Computed values

LAK run on Mn₂SeTe (P-6m2) finished: calculated energy band gap = 0.27 eV; vs experimental value: Mn2SeTe (alloy, P63mc): band gap 2.7 eV (film, UV-visible optical transmission)
DFT-PBEsol run on HfTiSe4 (Pc) (remark: doubtful: the gap is so narrow that the bands may be inverted) finished: electron effective mass = 0.66 mₑ
DFT-PBE run on Ni2Ge3 (P-3m1) finished: lowest optical phonon frequency at Γ (imaginary shown as negative) = 77.10 cm^-1
DFT-PBE run on lead cadmium sulfide Pb₃CdS₄ (R-3m), (0001) in-plane biaxial strain of +3% finished: average volume per atom = 26.1 Å3/atom
PBE+D3(BJ) run on Al₄AsSb₃ (I-42m) finished: electron effective mass = 0.18 mₑ
MACE-MPA-0 (machine-learned potential) run on Pt-Pd compound Pt₃Pd₅ (Cmm2) (remark: without LO-TO splitting) finished: highest optical phonon frequency at Γ = 209 cm^-1
DFT-PBEsol run on scandium yttrium gallium nitride Sc₃YGaN₅ (Cm) finished: mean distance d_avg of the 6 nearest atoms from the Y site = 2.345 Å
DFT-PBEsol run on sodium tin arsenide NaSn₂As₂ (R-3m) finished: mean density of states in a window of roughly ±0.2 eV centred on E_F = 0.324 states/eV per atom
DFT-PBE run on Sr2MnAlO6 (P4/mmm) finished: magnetic moment per atom = 0.23 Bohr magnetons per atom
DFT-r2SCAN run on In₂Ga₃PSb₄ (R3m) (remark: doubtful: it includes the strain energy of another functional's geometry) finished: formation energy per atom = -0.19 eV atom⁻¹
PET-OMat-S (machine-learned potential) run on anti-rutile dititanium nitride finished: average volume per atom = 12.4 Å3/atom; vs experimental value: volume 12.37 Å³/atom (diffraction)
PBE+D3(BJ) run on Ga₃TeSe₂ (Cm), (001) in-plane biaxial strain of -1.2% finished: first-shell Ga bond distance (max.) = 2.671 Å, strain perpendicular to the (001) plane = 0.437 %
DFT-PBEsol run on Co₅Ge₂Si₃ (P4/mmm), (001) in-plane biaxial strain of +1.5% finished: magnetic moment per atom = 0.26 Bohr magnetons per atom
GLLB-SC run on Ge₂SbAsTe₅ (P3m1), +1.5% biaxial strain in (0001), no Poisson relaxation finished: calculated smallest valence-to-conduction band gap at the same k-point = 0.576 eV
CHGNet 0.3.0 (machine-learned potential) run on Al₂BN₃ (P3m1) finished: average volume per atom = 9.0 Å3/atom
DFT-PBE run on platinum nickel germanide Pt₄Ni₂Ge₃ (Amm2) finished: formation energy per atom = -0.35 eV atom⁻¹
DFT-PBEsol run on ZrTiO₄ (zirconium titanate) (Cmmm) (remark: doubtful) finished: electron effective mass = 0.89 mₑ
DFT-r2SCAN run on LiZnVF6 (P42nm) finished: magnetic moment per atom = 0.22 Bohr magnetons per atom
DFT-PBE run on Y₂O₃ (yttria) (R-3c), (0001) in-plane biaxial strain of -0.75% finished: E(ε) − E(0) = 1.611 meV per atom, half-trace of the in-plane stress tensor (compression negative) = -2.196 GPa
DFT-PBE run on hexagonal manganese arsenide finished: lattice parameter along the a axis = 3.666 Å, c = 5.500 Å, mass density = 6.736 g/cm3, average nearest-neighbor distance ⟨d_NN⟩ = 2.524 Å; vs experimental value: a = 3.72, c = 5.7 Å (NiAs type, composition may deviate from nominal), density 6.17 g/cm³ (powder, 293 K)
GW (G0W0 from PBEsol) run on CuBr (copper(I) bromide) (P6₃/mmc) finished: calculated smallest valence-to-conduction band gap at the same k-point = 1.152 eV; vs experimental value: CuBr (cubic, F-43m): band gap 2.94 eV (300 K, direct)
SevenNet-l3i5 (machine-learned potential) run on Gd-Ag-Pb compound GdAgPb (P6₃/mmc) finished: Voigt–Reuss–Hill shear modulus = 22.47 GPa, aggregate Young's modulus Y (VRH) = 59.91 GPa, single-crystal elastic constant C11 = 105.9 GPa, single-crystal elastic constant C12 = 55.75 GPa, single-crystal elastic constant C13 = 44.68 GPa, single-crystal elastic constant C33 = 62.69 GPa
PET-OMat-S (machine-learned potential) run on tetrataenite (FeNi), under uniaxial strain of -3% in the [110] direction, other dimensions fixed (remark: without LO-TO splitting) finished: highest optical phonon frequency at Γ = 300 cm^-1
DFT-r2SCAN run on SiO2 (P6222), +1% biaxial strain in the (11-20) plane finished: strain perpendicular to the (11-20) plane = -1.025 %